DFT results

Compound, Space group, System, Method, Remark, Result, experimental value
BaCaAs2, P-6m2, -, r²SCAN, without LO-TO splitting, top zone-centre optical mode 228 cm⁻¹, -
3R delafossite YCuO₂, -, under uniaxial strain of -2% in the [112̄0] direction, r²SCAN, -, c lattice constant 17.09 Å; ρ 5.054 g/cm^3; mean nearest-neighbor separation 1.925 Å; minimum distance from Y to its nearest neighbors 2.269 Å; maximum first-shell bond length around yttrium 2.287 Å; average transverse strain 0.488 %, "unstrained YCuO2 (delafossite, R-3m): a = 3.533, c = 17.136 Å"
HfNiCuIn intermetallic, F4̄3m, -, LDA, -, mean atomic volume 14.7 Å³/atom, -
Mg2SiO4, P-3m1, +2% biaxial strain in the (0001) plane, r²SCAN, -, mean atomic volume 10.8 Å³/atom, unstrained Mg2SiO4 (Pnma): volume 10.37 Å³/atom (diffraction)
Si5C4Ge, Cm, -, HSE06, -, computed band gap 0.00 eV, -
Ba₂Cu₂In intermetallic, Immm, -, PET-MAD-S 1.6 (machine-learned potential), -, E_form -0.18 eV/atom, -
La₃ZnCd intermetallic, Cmcm, -, PBEsol, -, longitudinal wave speed c_L in a polycrystal 2.937 km/s; transverse acoustic velocity v_T in polycrystalline form 1.665 km/s; elastic Debye temperature θ_D 181.6 K, -
2H-TaS2, P63/mmc, -, r2SCAN+D3(BJ), without LO-TO splitting, top zone-centre optical mode 407 cm⁻¹, "highest zone-centre phonon 404 cm⁻¹ (2H, single crystal, 300 K, Raman spectroscopy)"